We ran DFT-PBE on orthorhombic Zn4Hg2CdBeSe4Te4 in Fmm2 and found that its calculated VBM–CBM gap is 0.47 eV.

Measurements on WSSe (P3m1) find an optical gap of 1.89 eV (film, 1 layer, 4 K, reflectance contrast and photoluminescence). We ran DFT (LDA) on trigonal WSSe in P-3m1 and found that its calculated VBM–CBM gap is 0.64 eV.

When InGaP2 (phase not stated) is measured, the band gap is 1.8 eV. When InGaP2 in Cm is calculated with PBE+D3, the calculated VBM–CBM gap is 0.85 eV.

When a 2D sheet of monoclinic ordered InTe0.5Se0.25S0.25 in Cm (1 layer) is calculated with PBEsol+D3, the calculated VBM–CBM gap is 1.02 eV.

We ran SCAN on tetragonal PtNiCo2Si8 in I4/mmm and found that its calculated VBM–CBM gap is 0.00 eV.

Measurements on Si3N4 (amorphous) find a band gap of 5.0 eV (stoichiometric). We ran HSEsol on β-Si3N4 in P63/m and found that its calculated VBM–CBM gap is 5.64 eV.

We ran r2SCAN+rVV10 on trigonal MoSi3C4 in P3m1 and found that its calculated VBM–CBM gap is 0.00 eV.

When tetragonal SrZrO3 in I4/mcm is calculated with r2SCAN+rVV10, the calculated VBM–CBM gap is 4.19 eV.

As measured, WS2 (P63/mmc) has a band gap of 1.4 eV (layered van der Waals crystal, 300 K, ionic liquid-gated ambipolar transistor transfer curves). We ran PBE+D3(BJ) on hexagonal WS2 in P63/mmc and found that its calculated VBM–CBM gap is 0.87 eV.

In experiments on bulk BiSeI (Pnma), the optical gap is 1.32 eV (light polarised E perpendicular to c). We ran DFT-HSE06 on orthorhombic BiSeI(0 1 0) surface in Pnma (8.4 Å film) and found that its calculated VBM–CBM gap is 2.64 eV.

We ran DFT-r2SCAN on tetragonal Fe2CaPAs(1 0 0) surface in I4mm (7.8 Å film) (remark: doubtful) and found that its calculated VBM–CBM gap is 0.00 eV.

In experiments on bulk RuSb2 (marcasite, Pnnm), the band gap is 0.29 eV (single crystal, electrical resistivity). We ran DFT-PBE on marcasite-type RuSb2(0 1 0) surface in Pnnm (10.0 Å film) and found that its calculated VBM–CBM gap is 0.00 eV.

When L21 MnCo2Ti(1 1 0) surface (8.3 Å film) is calculated with DFT-PBE (remark: doubtful), the calculated VBM–CBM gap is 0.00 eV.

We ran DFT-HSE06 on rhombohedral Li5NCl2(11-20) surface in R-3m (3.6 Å film) and found that its calculated VBM–CBM gap is 2.06 eV.

As measured, bulk Cu (Fm-3m) has a band gap of 0 eV (a metal, no gap). When cubic Cu(1 1 0) surface in Fm-3m (7.5 Å film) is calculated with DFT-PBEsol, the calculated VBM–CBM gap is 0.00 eV.

We ran HSE06@PBE on tetragonal PtLi2F6(0 0 1) surface in P42/mnm (4.6 Å film) and found that its calculated VBM–CBM gap is 4.67 eV.

We ran HSE06@PBE on Y2InAlO6 in R3 and found that its calculated VBM–CBM gap is 5.47 eV.

In the lab, NbYO4 (C2/c) shows an optical gap of 4.3 eV (luminescence excitation spectrum). We ran PBE0@PBE on monoclinic NbYO4 in P2/c and found that its calculated VBM–CBM gap is 6.09 eV.

We ran HSE06@PBE on monoclinic ordered In0.75Al0.25N in Pm and found that its calculated VBM–CBM gap is 1.19 eV.

As measured, bulk MnP4 (monoclinic 8-layer (8L), C2/c) has a band gap of 0.28 eV (single crystal, thermal gap, twice the resistivity activation energy, resistivity vs temperature). When 2-MnP4(0 1 0) surface (5.4 Å film) is calculated with DFT-PBEsol (remark: doubtful), the calculated VBM–CBM gap is 0.00 eV.

When cubic TiAl2(1 1 1) surface in Fm-3m (17.8 Å film) is calculated with DFT-PBEsol, the calculated VBM–CBM gap is 0.00 eV.

Measurements on SnI2 (C2/m) find a band gap of 2.4 eV. We ran PBEsol+D3(BJ) on SnI2 in P-3m1 and found that its calculated VBM–CBM gap is 1.60 eV.

In the lab, bulk Th2Al (C16 (Al2Cu type), I4/mcm) shows a band gap of 0 eV (a metal, no gap). When the (101) surface of Th2Al in I4/mcm (11.2 Å film) is calculated with r2SCAN+SOC, the calculated VBM–CBM gap is 0.00 eV.

We ran DFT-PBE on RbBSe3 in P21/c and found that its calculated VBM–CBM gap is 1.54 eV.